## CrTi<sub>4</sub>N<sub>3</sub> (#194)
PET-OMat-S (machine-learned potential) results
second-order elastic constant C<sub>44</sub>: 74.90 GPa
isotropic Poisson ratio (VRH): 0.300
polycrystalline longitudinal sound velocity: 7.957 km s⁻¹
polycrystalline shear wave velocity: 4.253 km s⁻¹
θ<sub>D</sub> from elastic constants: 633.4 K

## ordered In<sub>0.5</sub>Al<sub>0.5</sub>As (#156)
PET-OMat-S (machine-learned potential) results
second-order elastic constant C<sub>44</sub>: 26.51 GPa
isotropic Poisson ratio (VRH): 0.266
hardness (Vickers, empirical estimate): 4.619 GPa
polycrystalline longitudinal sound velocity: 4.579 km s⁻¹
polycrystalline shear wave velocity: 2.585 km s⁻¹
θ<sub>D</sub> from elastic constants: 287.3 K

## In2GaAs3 (P3m1)
GGA-PBEsol results
second-order elastic constant C<sub>44</sub>: 26.50 GPa
isotropic Poisson ratio (VRH): 0.283
hardness (Vickers, empirical estimate): 4.498 GPa
polycrystalline longitudinal sound velocity: 4.227 km s⁻¹
polycrystalline shear wave velocity: 2.326 km s⁻¹
θ<sub>D</sub> from elastic constants: 259.4 K

## ordered InTe<sub>0.5</sub>Se<sub>0.5</sub> (#160)
PET-OMat-S+D3(BJ) (machine-learned potential) results
second-order elastic constant C<sub>44</sub>: 11.21 GPa
isotropic Poisson ratio (VRH): 0.265

## In<sub>3</sub>B<sub>2</sub>PSb<sub>4</sub> (#160)
MACE-MPA-0 (machine-learned potential) results
second-order elastic constant C<sub>44</sub>: 8.09 GPa

## Ge2SeS (P4/mmm)
PET-OMat-S (machine-learned potential) results
second-order elastic constant C<sub>44</sub>: 20.89 GPa
isotropic Poisson ratio (VRH): 0.285
polycrystalline longitudinal sound velocity: 4.806 km s⁻¹
polycrystalline shear wave velocity: 2.634 km s⁻¹
θ<sub>D</sub> from elastic constants: 314.3 K

## ordered Hf<sub>0.4</sub>Zr<sub>0.6</sub>O<sub>2</sub> (#166)
SevenNet-0+D3(BJ) (machine-learned potential) results
second-order elastic constant C<sub>44</sub>: 132.8 GPa
isotropic Poisson ratio (VRH): 0.316
polycrystalline longitudinal sound velocity: 6.792 km s⁻¹
polycrystalline shear wave velocity: 3.525 km s⁻¹
θ<sub>D</sub> from elastic constants: 528.1 K

## BaTi2SnO6 (P4/mmm)
MACE-MPA-0+D3(BJ) (machine-learned potential) results
second-order elastic constant C<sub>44</sub>: 76.98 GPa
isotropic Poisson ratio (VRH): 0.294
polycrystalline longitudinal sound velocity: 7.071 km s⁻¹
polycrystalline shear wave velocity: 3.817 km s⁻¹
θ<sub>D</sub> from elastic constants: 546.3 K

## ordered Sn<sub>0.5</sub>Ge<sub>0.4</sub>Si<sub>0.1</sub> (#160)
SevenNet-l3i5 (machine-learned potential) results
second-order elastic constant C<sub>44</sub>: 15.05 GPa

## InSc<sub>2</sub>Y<sub>3</sub>N<sub>6</sub> (#156)
PET-OMat-S (machine-learned potential) results
second-order elastic constant C<sub>44</sub>: 93.55 GPa
isotropic Poisson ratio (VRH): 0.237
polycrystalline longitudinal sound velocity: 7.268 km s⁻¹
polycrystalline shear wave velocity: 4.264 km s⁻¹
θ<sub>D</sub> from elastic constants: 593.2 K

## stannite Cu2HgSiTe4 (I-42m)
GGA-PBEsol results
second-order elastic constant C<sub>44</sub>: 31.80 GPa
isotropic Poisson ratio (VRH): 0.322
polycrystalline longitudinal sound velocity: 3.633 km s⁻¹
polycrystalline shear wave velocity: 1.862 km s⁻¹
θ<sub>D</sub> from elastic constants: 206.2 K

## GeO<sub>2</sub> (germanium dioxide) (#92)
DFT-LDA results
second-order elastic constant C<sub>44</sub>: 45.40 GPa

## W<sub>3</sub>Zr<sub>2</sub>NbN<sub>6</sub> (#156)
MACE-MPA-0 (machine-learned potential) results
second-order elastic constant C<sub>44</sub>: 96.10 GPa

## Al<sub>2</sub>Zn<sub>2</sub>CdO<sub>6</sub> (#160)
SevenNet-0 (machine-learned potential) results
second-order elastic constant C<sub>44</sub>: 35.43 GPa

## Ni<sub>2</sub>PdFe (#160)
MACE-MPA-0 (machine-learned potential) results
second-order elastic constant C<sub>44</sub>: 74.73 GPa
isotropic Poisson ratio (VRH): 0.312
polycrystalline longitudinal sound velocity: 5.597 km s⁻¹
polycrystalline shear wave velocity: 2.924 km s⁻¹
θ<sub>D</sub> from elastic constants: 418.9 K

## Pb<sub>3</sub>Si<sub>3</sub>N<sub>8</sub> (#174)
MACE-MPA-0+D3(BJ) (machine-learned potential) results
second-order elastic constant C<sub>44</sub>: 28.05 GPa
isotropic Poisson ratio (VRH): 0.320
polycrystalline longitudinal sound velocity: 4.133 km s⁻¹
polycrystalline shear wave velocity: 2.128 km s⁻¹
θ<sub>D</sub> from elastic constants: 296.2 K

## W3AlC2 (P63/mmc)
PET-OMat-S (machine-learned potential) results
second-order elastic constant C<sub>44</sub>: 118.2 GPa
isotropic Poisson ratio (VRH): 0.310
polycrystalline longitudinal sound velocity: 5.243 km s⁻¹
polycrystalline shear wave velocity: 2.749 km s⁻¹
θ<sub>D</sub> from elastic constants: 394.4 K

## Mn<sub>3</sub>RuS<sub>8</sub> (#148)
PET-OMat-S (machine-learned potential) results
second-order elastic constant C<sub>44</sub>: 161.8 GPa

## Cd2HgSeTe2 (P3m1)
GGA-PBE results
remark: doubtful
second-order elastic constant C<sub>44</sub>: 11.77 GPa
isotropic Poisson ratio (VRH): 0.348
polycrystalline longitudinal sound velocity: 2.980 km s⁻¹
polycrystalline shear wave velocity: 1.439 km s⁻¹
θ<sub>D</sub> from elastic constants: 148.6 K

## Ga<sub>3</sub>As<sub>2</sub>Bi (#119)
DFT-LDA results
second-order elastic constant C<sub>44</sub>: 41.61 GPa
isotropic Poisson ratio (VRH): 0.265
polycrystalline longitudinal sound velocity: 4.115 km s⁻¹
polycrystalline shear wave velocity: 2.326 km s⁻¹
θ<sub>D</sub> from elastic constants: 264.0 K

## Mn<sub>2</sub>ScLuO<sub>6</sub> (#164)
PET-OMat-S (machine-learned potential) results
second-order elastic constant C<sub>44</sub>: 96.33 GPa

## Al<sub>2</sub>Hg<sub>3</sub>S<sub>6</sub> (#146)
SevenNet-l3i5 (machine-learned potential) results
second-order elastic constant C<sub>44</sub>: 13.36 GPa
isotropic Poisson ratio (VRH): 0.319
polycrystalline longitudinal sound velocity: 3.314 km s⁻¹
polycrystalline shear wave velocity: 1.708 km s⁻¹
θ<sub>D</sub> from elastic constants: 193.4 K

## Pb2Al (I4/mmm)
PET-OMat-S (machine-learned potential) results
second-order elastic constant C<sub>44</sub>: 2.45 GPa
isotropic Poisson ratio (VRH): 0.425

## AlGaNP (#156)
PET-OMAD-S (machine-learned potential) results
second-order elastic constant C<sub>44</sub>: 45.31 GPa
isotropic Poisson ratio (VRH): 0.307
hardness (Vickers, empirical estimate): 7.341 GPa
polycrystalline longitudinal sound velocity: 6.766 km s⁻¹
polycrystalline shear wave velocity: 3.572 km s⁻¹
θ<sub>D</sub> from elastic constants: 477.5 K

## ZnHgCdS<sub>3</sub> (#156)
PET-MAD-S 1.6 (machine-learned potential) results
second-order elastic constant C<sub>44</sub>: 16.45 GPa
isotropic Poisson ratio (VRH): 0.364
polycrystalline longitudinal sound velocity: 3.907 km s⁻¹
polycrystalline shear wave velocity: 1.808 km s⁻¹
θ<sub>D</sub> from elastic constants: 211.4 K

## AuSbS<sub>2</sub> (#166)
PET-OMAD-S (machine-learned potential) results
second-order elastic constant C<sub>44</sub>: 9.23 GPa
isotropic Poisson ratio (VRH): 0.445
polycrystalline longitudinal sound velocity: 3.602 km s⁻¹
polycrystalline shear wave velocity: 1.134 km s⁻¹
θ<sub>D</sub> from elastic constants: 142.1 K

## InP (indium phosphide) (#186), in the InAs lattice
DFT-LDA results
remark: doubtful
second-order elastic constant C<sub>44</sub>: 25.33 GPa
isotropic Poisson ratio (VRH): 0.193
polycrystalline longitudinal sound velocity: 4.254 km s⁻¹
polycrystalline shear wave velocity: 2.623 km s⁻¹
θ<sub>D</sub> from elastic constants: 284.9 K
experimental value: unstrained InP (F-43m): Poisson's ratio 0.292 (isotropic average of measured elastic constants), transverse speed of sound 3.1 km/s; unstrained InP (zincblende, F-43m): longitudinal speed of sound 5.13 km/s (300 K), Debye temperature 321 K (0 K)

## AlMoWNi (#216)
GGA-PBE results
second-order elastic constant C<sub>44</sub>: 75.61 GPa
Drude plasma energy ħω_p averaged over directions: 4.204 eV
ρ × λ (directional average): 10.00 10⁻¹⁶ Ω m²
isotropic Poisson ratio (VRH): 0.395
polycrystalline longitudinal sound velocity: 5.069 km s⁻¹
polycrystalline shear wave velocity: 2.115 km s⁻¹

## RbPF6 (R-3)
SevenNet-l3i5 (machine-learned potential) results
second-order elastic constant C<sub>44</sub>: 3.85 GPa
isotropic Poisson ratio (VRH): 0.337
polycrystalline longitudinal sound velocity: 2.590 km s⁻¹
polycrystalline shear wave velocity: 1.284 km s⁻¹
θ<sub>D</sub> from elastic constants: 172.2 K

## wurtzite gallium phosphide (#186)
GFN1-xTB (tight binding) results
second-order elastic constant C<sub>44</sub>: 31.87 GPa
isotropic Poisson ratio (VRH): 0.263
hardness (Vickers, empirical estimate): 5.878 GPa
polycrystalline longitudinal sound velocity: 5.711 km s⁻¹
polycrystalline shear wave velocity: 3.239 km s⁻¹
θ<sub>D</sub> from elastic constants: 379.6 K
experimental value: GaP (F-43m): Poisson's ratio 0.31 (single crystal), Knoop hardness 9.5 GPa, longitudinal speed of sound 6.33 km/s, transverse speed of sound 3.75 km/s; GaP (sphalerite, F-43m): Debye temperature 446 K

## ZnCaRb<sub>2</sub>F<sub>6</sub> (#123)
PET-MAD-S 1.6+D3(BJ) (machine-learned potential) results
second-order elastic constant C<sub>44</sub>: 26.11 GPa

## HgCu<sub>2</sub>SiSe<sub>4</sub> (#82)
MACE-MPA-0+D3(BJ) (machine-learned potential) results
second-order elastic constant C<sub>44</sub>: 24.77 GPa
isotropic Poisson ratio (VRH): 0.371
polycrystalline longitudinal sound velocity: 3.795 km s⁻¹
polycrystalline shear wave velocity: 1.719 km s⁻¹
θ<sub>D</sub> from elastic constants: 204.5 K